- tetragonal Pb2ZrTiO6 in P4mm: PBEsol+U theoretical band-gap energy 2.39 eV
- Hf2ZrSn3N8 in P1: r2SCAN+D3(BJ)-ATM theoretical band-gap energy 1.54 eV
- Pd3Nb2Se8 in Pbam: GGA-PBEsol theoretical band-gap energy 0.44 eV
- spinel FeCr2O4: rSCAN theoretical band-gap energy 0.00 eV; vs experimental value: FeCr2O4 (Fddd): band gap = 2.5 eV (single crystal, 10 K, optical conductivity onset from reflectivity)
- rock salt KCl in Fm-3m: GGA-PBE theoretical band-gap energy 5.20 eV; vs experimental value: band gap = 8.5 eV (NaCl structure, approximate value)
- trigonal Rb4PtPdC4 in P-3m1: GGA-PBEsol theoretical band-gap energy 1.28 eV
- CuAu-ordered AlGaAs2 in P-4m2, -1.5% (110) biaxial strain: HSE theoretical band-gap energy 1.72 eV
- rhombohedral In4GaSb5 in R3m: vdW-DF theoretical band-gap energy 0.00 eV; vs experimental value: Ga0.2In0.8Sb (alloy, F-43m): band gap = 0.23 eV (polycrystal, 300 K, electrical and optical)
- cubic Sr2CoWS6 in Fm-3m, at 4 GPa: DFT-LDA theoretical band-gap energy 0.00 eV
- trigonal GeSiO4 in P321, +2% (0001) biaxial strain: SCAN theoretical band-gap energy 4.47 eV
- Co-åkermanite (Ca2CoSi2O7), spin-unpolarized: DFT-LDA theoretical band-gap energy 0.00 eV
- tetragonal CoCu2 in I4/mmm, (110)-plane biaxial strain: +2%, cell clamped out of plane: WC theoretical band-gap energy 0.00 eV
- cubic perovskite CsCaF3 in Pm-3m: PBE0@PBE theoretical band-gap energy 10.17 eV
- tetragonal CsLiZnF4 in P4/mmm, at 4 GPa: HSE06@PBE theoretical band-gap energy 6.41 eV
- GaAlNP in P3m1, -2.4% uniaxial strain along [11-20]: GGA-PBE theoretical band-gap energy 0.00 eV
- orthorhombic BaPbZr2O6 in Pmm2, uniaxially strained by +1% along [001]: GGA-PBEsol theoretical band-gap energy 3.25 eV
- gamma-InSe in R3m, +3% uniaxial strain along [0001]: PBE0@PBE theoretical band-gap energy 1.46 eV; vs experimental value: unstrained InSe (γ, R3m): band gap = 1.29 eV
- 2H-SiC in P6_3mc, initialized in the wurtzite phase: PW91 theoretical band-gap energy 2.32 eV; vs experimental value: band gap = 3.2 eV (2H)
- orthorhombic CsO in Immm, uniaxially strained by +1% along [001]: HSE06@PBE theoretical band-gap energy 3.40 eV
- rhombohedral TaNbSi2 in R-3m, at 4 GPa: r²SCAN theoretical band-gap energy 0.00 eV
- triclinic Be4I5Br3 in P1, at 0.5 GPa: HSE06@PBE theoretical band-gap energy 5.19 eV
- trigonal InGaS2 in P3m1, keeping the InGaSe2 lattice: HSE06@PBE theoretical band-gap energy 1.22 eV
- cubic BaSnO3 in Pm-3m, optimized from Pm-3m input geometry: PBE0 theoretical band-gap energy 3.26 eV; vs experimental value: band gap = 2.99 eV (cubic perovskite, single crystal, 300 K, optical absorption)
- hexagonal W2MoSnS8 in P-6m2: GGA-PBE theoretical band-gap energy 0.00 eV
- tetragonal RbLiMgF4 in P4/mmm: HSE06@PBE theoretical band-gap energy 7.77 eV
- orthorhombic Sn2GeSiO8 in Cmmm, uniaxially strained by -2.4% along [001]: GW (G0W0 from PBE) theoretical band-gap energy 3.43 eV
- monoclinic GeSiN2O in Cm, uniaxially strained by +2.4% along [001]: HSE06@PBE theoretical band-gap energy 4.99 eV
- trigonal Cd6S2Se3Te in P31m, +2.4% [0001] uniaxial strain, lateral dimensions fixed: GGA-PBEsol theoretical band-gap energy 0.62 eV
- monoclinic Bi4PO4Cl in C2/m: revPBE theoretical band-gap energy 0.52 eV
- rhombohedral SrZrPd2Bi2 in R3m, +1% [1-100] uniaxial strain, lateral dimensions fixed: GGA-PBE (remark: doubtful: the gap is so narrow that the bands may be crossed or inverted) theoretical band-gap energy 0.04 eV
- monoclinic SnGeTe2 in Cm, +1.5% (001) biaxial strain: PBE0 theoretical band-gap energy 1.03 eV
- tetragonal MgZnTe2 in P-4m2: GGA-PBE theoretical band-gap energy 1.64 eV